hybrid DFT (HSE06) predicts that Sc2InGaN4 in P4mm has a computed band gap of 1.42 eV.

AM05+SOC gives rhombohedral Rh₂Cu₃ in R3̄m, rhombohedral a total magnetic moment per atom of 0.31 μB per atom.

DFT (r2SCAN) predicts that wurtzite ZnSe in P6₃mc, hexagonal (+3% uniaxial strain along [1-100]) has a computed band gap of 1.80 eV. Measurements on unstrained ZnSe (wurtzite, P63mc) find a band gap of 2.8 eV (0 K, direct).

DFT (r2SCAN) predicts that hexagonal SrAgBi in P6̄m2, hexagonal has a heat of formation of -0.66 eV atom⁻¹.

HISS predicts that rhombohedral MgCd₂Zn₂O₅ in R3m, rhombohedral has an effective mass of electrons of 0.30 m₀.

DFT (PBEsol) predicts that tetragonal B₄CO₄ in I4̄, tetragonal (at 2.5 GPa) (remark: without LO-TO splitting) has a highest optical phonon frequency at Γ of 1171 cm^-1.

DFT (PBEsol) predicts that orthorhombic Ba₃Br₂Cl₄ in Amm2, orthorhombic has an ω_max(Γ) of the simulation cell of 202.7 cm^-1 and an E_mix (ref. BaBr₂ and BaCl₂, both P6̄2m) of 35.29 meV atom⁻¹.

DFT (r2SCAN) gives tetragonal Ba₃SrIn₄N₄ in I4mm, tetragonal a volume per atom of 23.2 Å³ per atom.

hybrid DFT (HSE06) gives tetragonal YMgPd₆ in P4/mmm, tetragonal (remark: doubtful: it includes the strain energy of another functional's geometry) a heat of formation of -0.82 eV atom⁻¹.

DFT (r2SCAN) gives monoclinic GeSi₃C₃Sn in Cm, monoclinic (+1% biaxial strain in the (010) plane) a maximum first-shell bond length around germanium of 2.449 angstrom and a (010) out-of-plane strain of -0.399 %.

hybrid DFT (HSE06) predicts that stannite Cu₂CdSiTe₄ (+3% biaxial strain in the (110) plane, other dimensions held) has a computed Eg (direct) of 1.046 eV, a strain energy Es of 17.30 meV atom⁻¹ and a half-trace of the in-plane stress tensor (compression negative) of 3.044 GPa.

DFT (PBEsol) predicts that Cu2YGaS4 in I-4 (on the lattice of Cu2InGaS4) has a lowest ω_opt(Γ) (< 0 if imaginary) of 48.63 cm^-1.

B3LYP+SOC predicts that paraelectric BaAl₂O₄ (+1.5% uniaxial strain along [1-100], other dimensions held) has a lowest ω_opt(Γ) (< 0 if imaginary) of 31.64 cm^-1.

DFT (PBEsol) gives monoclinic Be₂Ge₂BiSb₃ in C2, monoclinic a heat of formation of 0.12 eV atom⁻¹.

PET-MAD-S 1.6 (machine-learned potential) predicts that CaMgS2 in R-3m has a volume per atom of 20.3 Å³ per atom.

DFT (r2SCAN) gives CaBr2 in Fm-3m a volume per atom of 30.3 Å³ per atom. As measured, CaBr2 (Pnnm) has a volume of 32.74 Å³/atom (diffraction).

r²SCANh predicts that monoclinic PbCd₃S₄ in Cm, monoclinic (+2% biaxial strain in the (100) plane) has a computed band gap of 1.82 eV.

HSEsol gives AlB2N3 in Imm2 (-1% uniaxial strain along [010]) a computed band gap of 4.32 eV.

WC gives tetragonal LaTi₂InC in P4/mmm, tetragonal (remark: doubtful: it includes the strain energy of another functional's geometry) a heat of formation of -0.20 eV atom⁻¹.

HSE06+D3(BJ) predicts that Na2PtI6 in R-3 has a computed band gap of 1.62 eV.

PET-MAD-S 1.6 (machine-learned potential) gives orthorhombic Ti₂Ir₂Rh₃Pt in Fmmm, orthorhombic a volume per atom of 14.2 Å³ per atom.

DFT (LDA) predicts that rhombohedral NaLi₄NBr₂ in R3̄m, rhombohedral has an effective mass of electrons of 0.31 m₀.

DFT (PBEsol) predicts that trigonal Mg₂ZnAs₂ in P3m1, trigonal (-2.25% biaxial strain in the (0001) plane) has a computed band gap of 0.45 eV.

EV93 predicts that In3Ga3As2Bi4 in Pmm2 has a density of states within about 0.4 eV of the Fermi energy of 0.094 states/eV per atom.